First-principles data

Calculations on the calcium molybdenum oxide CaMoO4 [I4_1/amd, tetragonal] with a hybrid's calculation of manganese's light (HSE06 ΔSCF on r²SCAN+U's structure, scaled to measurement) yield a Mn²⁺ emission energy of 2.2 eV.
With a hybrid's calculation of manganese's light (HSE06 ΔSCF on r²SCAN+U's structure, scaled to measurement), we obtain for garnet-type Sc2Cd3Ge3O12 a Mn²⁺ emission energy of 2.22 eV.